First-principles data

Sr2HfZn intermetallic [Pmma] | DFT-r2SCAN (remark: the magnetic order is undecided) | largest atomic moment: 0.04 μB | magnetisation: 0.01 T | size of the spin polarisation at Fermi level: 11 %
Nb4V12BeB9 [P4/mcc], (103) surface | DFT-r2SCAN | work function: 4.3 eV
gold scandium oxide AuScO [P-1] | DFT-r2SCAN | volume: 15 Å³/atom
strontium iron vanadium oxide SrFe4V2O12 [R-3] | r²SCAN+U | bulk modulus: 122 GPa
Zn2ScSbN4 [Pm] | r²SCAN+rVV10 | computed least direct gap: 0.49 eV
Ni2SiO3(O2) [P-6m2] | r²SCAN+U | largest atomic moment: 1.68 μB | magnetisation: 0.00 T | lead of parallel spins over the best other order: -14 meV per magnetic atom
strontium arsenate [R-3m] | diffusion Monte Carlo on cohesion (with LDA's fixed nodes, against r²SCAN+rVV10) | correction by diffusion Monte Carlo to the cohesive energy: -0.12 eV per atom
lanthanum ytterbium telluride La2Yb2Te5 [Pnma] | r²SCAN+rVV10 | density: 7.10 g/cm³ | energy above competing phases: 32 meV/atom | cohesive energy: 4.66 eV/atom | states at Fermi level: 0.51 per eV per atom
TmFePd6 intermetallic [Fm-3m], (331) slab | DFT-r2SCAN | surface energy: 1.7 J/m2
Co2BPSe6 [P21/c] | r²SCAN+rVV10 | computed least direct gap: 0.97 eV
Co6Ga intermetallic [R-3] | DFT-r2SCAN | shear modulus: 80 GPa | Young's modulus: 210 GPa
Sc4FeGa12 [Im-3m] | DFT-r2SCAN | magnetic moment: 0.1 μB/atom
magnesium nickel arsenide MgNi5As4 [P-3m1] | r²SCAN+rVV10 | volume: 15 Å³/atom
barium silver antimonide Ba2AgSb [Fm-3m] | AFQMC on the volume (with the RPA's size correction) | volume by AFQMC: 35.10 Å³ per atom | correction by AFQMC to the volume: -0.3 % | bulk modulus by AFQMC: 34 GPa
magnesium zirconium oxide Mg2ZrO4 [P-4m2] | DFT-r2SCAN | magnetic moment: 0.0 μB/atom
AgBSe2 [Pna21] | r²SCAN+rVV10 | volume: 19 Å³/atom
Ni2MnO2(BO3) [Pbam] | r²SCAN+U | formation energy: -1.9 eV/atom
gold tantalum oxide AuTaO4 [I212121] | DFT-r2SCAN | formation energy: -1.7 eV/atom
magnesium molybdenum cobalt germanide MgMo3Co4Ge4 [P-43m] | r²SCAN+rVV10 | magnetic moment: 0.0 μB/atom
Cu2HfRuS5 [P21/c] | r²SCAN+rVV10 | formation energy: -0.8 eV/atom
Rh2CCl2(0001) surface [P-3m1] | DFT-r2SCAN | work function: 6.1 eV
molybdenum rhodium boride Mo2RhB2 [Immm] | DFT-r2SCAN | formation energy: -0.4 eV/atom
BeAl2O4 [Pnma] | a learned potential, at 300 K with vibrations, on a structure that the potential relaxed and DFT didn't | volume at 300 K with vibrations by a learned potential: 8.14 Å³ per atom [experiment: volume 8.14 Å³/atom (diffraction)]
Y6Co13Cu5 intermetallic [R-3m] | DFT-PBEsol | formation energy: -0.2 eV/atom
AuBr [Cmcm], no spin | r²SCAN+rVV10 | formation energy: 0.0 eV/atom [experiment: AuBr (phase not stated): formation enthalpy -14.2 kJ/mol (298 K)]
Sc6Mn3Ni6RuGa2 [C2/m] | DFT-r2SCAN | gain of a spin spiral over the lowest collinear order: 12.6 meV per magnetic atom | twist of the spin spiral: 222 ° per nm | period of the spin spiral: 16 Å | angle from collinear of the spiral's nearest spins that turn: 28 °
K2LiAs3O9 [Pn-3] | DFT-HSE06 | computed band gap: 3.9 eV
Ca2OSe [P4/nmm] | DFT-r2SCAN | density: 3.38 g/cm³ | cohesive energy: 5.02 eV/atom
Mn3Ni24Ge4Sb [Pm-3m] | DFT-r2SCAN | magnetic moment: 0.6 μB/atom
CaCu2Co2AuGe2O12 [Pnnn] | DFT-r2SCAN | volume: 9 Å³/atom
BaYZr2O5N [P1] | DFT-r2SCAN | formation energy: -3.3 eV/atom
indium protactinium oxide InPaO4 [P21212] | DFT-r2SCAN | bulk modulus: 100 GPa